Calculated properties

[Boltzmann equation in PET-MAD, on a structure that the potential relaxed and DFT didn't] Ga2SiTe (space group I-42d, tetragonal), temperature: 300, grain: 20: off-diagonal fraction κ_OD/κ_L at room temperature (phonon Boltzmann transport, MLFF) = 0.73 %, fraction of the scattering of heat-carrying phonons arising from four-phonon (4ph) processes at room temperature in a Boltzmann transport calculation with a machine learning interatomic potential (MLIP) = 9.4 %, cutoff MFP giving half of the total lattice thermal conductivity at room temperature by the BTE with a machine-learned force field = 206.4 nm, a-axis lattice thermal conductivity at room temperature (BTE, machine-learned potential) = 13.97 W/m·K, BTE-calculated LTC along the b axis at room temperature using a machine-learning force field (MLFF) = 13.97 W/m·K, phonon thermal conductivity along the c axis at room temperature from the BTE with an ML potential = 12.63 W/m·K
[Boltzmann equation in PET-MAD, on a structure that the potential relaxed and DFT didn't] ZnS (space group F-43m), temperature: 300, grain: 20: off-diagonal fraction κ_OD/κ_L at room temperature (phonon Boltzmann transport, MLFF) = 1.20 %, fraction of the scattering of heat-carrying phonons arising from four-phonon (4ph) processes at room temperature in a Boltzmann transport calculation with a machine learning interatomic potential (MLIP) = 23.5 %, cutoff MFP giving half of the total lattice thermal conductivity at room temperature by the BTE with a machine-learned force field = 418.1 nm, a-axis lattice thermal conductivity at room temperature (BTE, machine-learned potential) = 44.39 W/m·K, BTE-calculated LTC along the b axis at room temperature using a machine-learning force field (MLFF) = 44.39 W/m·K, phonon thermal conductivity along the c axis at room temperature from the BTE with an ML potential = 44.39 W/m·K; vs measured: thermal conductivity 0.27 W/(cm K) (cubic, 300 K), thermal conductivity 0.26 W/(cm K) (zincblende, 300 K)
[Boltzmann equation in PET-MAD, on a structure that the potential relaxed and DFT didn't] Mg5Te4S (space group I-4, tetragonal), temperature: 300: off-diagonal fraction κ_OD/κ_L at room temperature (phonon Boltzmann transport, MLFF) = 1.00 %, fraction of the scattering of heat-carrying phonons arising from four-phonon (4ph) processes at room temperature in a Boltzmann transport calculation with a machine learning interatomic potential (MLIP) = 15.0 %, cutoff MFP giving half of the total lattice thermal conductivity at room temperature by the BTE with a machine-learned force field = 214.5 nm, a-axis lattice thermal conductivity at room temperature (BTE, machine-learned potential) = 9.94 W/m·K, BTE-calculated LTC along the b axis at room temperature using a machine-learning force field (MLFF) = 9.94 W/m·K, phonon thermal conductivity along the c axis at room temperature from the BTE with an ML potential = 8.95 W/m·K
[Boltzmann equation in PET-MAD, on a structure that the potential relaxed and DFT didn't] zinc telluride (space group F-43m, cubic), temperature: 300, grain: 20: off-diagonal fraction κ_OD/κ_L at room temperature (phonon Boltzmann transport, MLFF) = 0.98 %, fraction of the scattering of heat-carrying phonons arising from four-phonon (4ph) processes at room temperature in a Boltzmann transport calculation with a machine learning interatomic potential (MLIP) = 23.4 %, cutoff MFP giving half of the total lattice thermal conductivity at room temperature by the BTE with a machine-learned force field = 741.7 nm, a-axis lattice thermal conductivity at room temperature (BTE, machine-learned potential) = 28.19 W/m·K, BTE-calculated LTC along the b axis at room temperature using a machine-learning force field (MLFF) = 28.19 W/m·K, phonon thermal conductivity along the c axis at room temperature from the BTE with an ML potential = 28.19 W/m·K; vs measured: thermal conductivity 0.18 W/(cm K) (cubic, 300 K)
[Boltzmann equation in PET-MAD, on a structure that the potential relaxed and DFT didn't] LuYO2(O2) (space group Cm), temperature: 300: off-diagonal fraction κ_OD/κ_L at room temperature (phonon Boltzmann transport, MLFF) = 1.29 %, fraction of the scattering of heat-carrying phonons arising from four-phonon (4ph) processes at room temperature in a Boltzmann transport calculation with a machine learning interatomic potential (MLIP) = 3.2 %, cutoff MFP giving half of the total lattice thermal conductivity at room temperature by the BTE with a machine-learned force field = 38.0 nm, a-axis lattice thermal conductivity at room temperature (BTE, machine-learned potential) = 14.33 W/m·K, BTE-calculated LTC along the b axis at room temperature using a machine-learning force field (MLFF) = 13.73 W/m·K, phonon thermal conductivity along the c axis at room temperature from the BTE with an ML potential = 9.92 W/m·K
[Boltzmann equation in PET-MAD, on a structure that the potential relaxed and DFT didn't] magnesium monoxide (space group Fm-3m, cubic), temperature: 300: off-diagonal fraction κ_OD/κ_L at room temperature (phonon Boltzmann transport, MLFF) = 0.00 %, fraction of the scattering of heat-carrying phonons arising from four-phonon (4ph) processes at room temperature in a Boltzmann transport calculation with a machine learning interatomic potential (MLIP) = 10.0 %, cutoff MFP giving half of the total lattice thermal conductivity at room temperature by the BTE with a machine-learned force field = 34.3 nm, a-axis lattice thermal conductivity at room temperature (BTE, machine-learned potential) = 53.96 W/m·K, BTE-calculated LTC along the b axis at room temperature using a machine-learning force field (MLFF) = 53.96 W/m·K, phonon thermal conductivity along the c axis at room temperature from the BTE with an ML potential = 53.96 W/m·K; vs measured: thermal conductivity 37.7 W/(m K) (cubic, 311 K), thermal conductivity 60 W/(m K) (295 K)
[Boltzmann equation in PET-MAD, on a structure that the potential relaxed and DFT didn't] CuGaTeSe (space group I212121, orthorhombic), temperature: 300: off-diagonal fraction κ_OD/κ_L at room temperature (phonon Boltzmann transport, MLFF) = 1.32 %, fraction of the scattering of heat-carrying phonons arising from four-phonon (4ph) processes at room temperature in a Boltzmann transport calculation with a machine learning interatomic potential (MLIP) = 13.8 %, cutoff MFP giving half of the total lattice thermal conductivity at room temperature by the BTE with a machine-learned force field = 136.0 nm, a-axis lattice thermal conductivity at room temperature (BTE, machine-learned potential) = 7.00 W/m·K, BTE-calculated LTC along the b axis at room temperature using a machine-learning force field (MLFF) = 7.15 W/m·K, phonon thermal conductivity along the c axis at room temperature from the BTE with an ML potential = 7.37 W/m·K
[Boltzmann equation in PET-MAD, on a structure that the potential relaxed and DFT didn't] CdBeSe2 (space group I-42d, tetragonal), temperature: 300: off-diagonal fraction κ_OD/κ_L at room temperature (phonon Boltzmann transport, MLFF) = 1.57 %, fraction of the scattering of heat-carrying phonons arising from four-phonon (4ph) processes at room temperature in a Boltzmann transport calculation with a machine learning interatomic potential (MLIP) = 9.6 %, cutoff MFP giving half of the total lattice thermal conductivity at room temperature by the BTE with a machine-learned force field = 171.7 nm, a-axis lattice thermal conductivity at room temperature (BTE, machine-learned potential) = 8.11 W/m·K, BTE-calculated LTC along the b axis at room temperature using a machine-learning force field (MLFF) = 8.11 W/m·K, phonon thermal conductivity along the c axis at room temperature from the BTE with an ML potential = 6.63 W/m·K
[Boltzmann equation in PET-MAD, on a structure that the potential relaxed and DFT didn't] beryllium telluride (space group F-43m, cubic), temperature: 300: off-diagonal fraction κ_OD/κ_L at room temperature (phonon Boltzmann transport, MLFF) = 0.00 %, fraction of the scattering of heat-carrying phonons arising from four-phonon (4ph) processes at room temperature in a Boltzmann transport calculation with a machine learning interatomic potential (MLIP) = 14.0 %, cutoff MFP giving half of the total lattice thermal conductivity at room temperature by the BTE with a machine-learned force field = 169.2 nm, a-axis lattice thermal conductivity at room temperature (BTE, machine-learned potential) = 74.89 W/m·K, BTE-calculated LTC along the b axis at room temperature using a machine-learning force field (MLFF) = 74.89 W/m·K, phonon thermal conductivity along the c axis at room temperature from the BTE with an ML potential = 74.89 W/m·K
[Boltzmann equation in PET-OMAD, on a structure that the potential relaxed and DFT didn't] AlGeTe3 (space group P-31m, trigonal), temperature: 300: off-diagonal fraction κ_OD/κ_L at room temperature (phonon Boltzmann transport, MLFF) = 4.63 %, fraction of the scattering of heat-carrying phonons arising from four-phonon (4ph) processes at room temperature in a Boltzmann transport calculation with a machine learning interatomic potential (MLIP) = 7.1 %, cutoff MFP giving half of the total lattice thermal conductivity at room temperature by the BTE with a machine-learned force field = 39.1 nm, a-axis lattice thermal conductivity at room temperature (BTE, machine-learned potential) = 3.83 W/m·K, BTE-calculated LTC along the b axis at room temperature using a machine-learning force field (MLFF) = 3.83 W/m·K, phonon thermal conductivity along the c axis at room temperature from the BTE with an ML potential = 0.48 W/m·K
[Boltzmann equation in PET-MAD, on a structure that the potential relaxed and DFT didn't] Cd3ZnS4 (space group P-43m, cubic), temperature: 300: off-diagonal fraction κ_OD/κ_L at room temperature (phonon Boltzmann transport, MLFF) = 1.48 %, fraction of the scattering of heat-carrying phonons arising from four-phonon (4ph) processes at room temperature in a Boltzmann transport calculation with a machine learning interatomic potential (MLIP) = 26.5 %, cutoff MFP giving half of the total lattice thermal conductivity at room temperature by the BTE with a machine-learned force field = 140.7 nm, a-axis lattice thermal conductivity at room temperature (BTE, machine-learned potential) = 10.27 W/m·K, BTE-calculated LTC along the b axis at room temperature using a machine-learning force field (MLFF) = 10.27 W/m·K, phonon thermal conductivity along the c axis at room temperature from the BTE with an ML potential = 10.27 W/m·K
[Boltzmann equation in PET-MAD, on a structure that the potential relaxed and DFT didn't] In2GaP3 (space group I-4m2, tetragonal), temperature: 300: off-diagonal fraction κ_OD/κ_L at room temperature (phonon Boltzmann transport, MLFF) = 0.12 %, fraction of the scattering of heat-carrying phonons arising from four-phonon (4ph) processes at room temperature in a Boltzmann transport calculation with a machine learning interatomic potential (MLIP) = 22.7 %, cutoff MFP giving half of the total lattice thermal conductivity at room temperature by the BTE with a machine-learned force field = 413.6 nm, a-axis lattice thermal conductivity at room temperature (BTE, machine-learned potential) = 42.96 W/m·K, BTE-calculated LTC along the b axis at room temperature using a machine-learning force field (MLFF) = 42.96 W/m·K, phonon thermal conductivity along the c axis at room temperature from the BTE with an ML potential = 32.32 W/m·K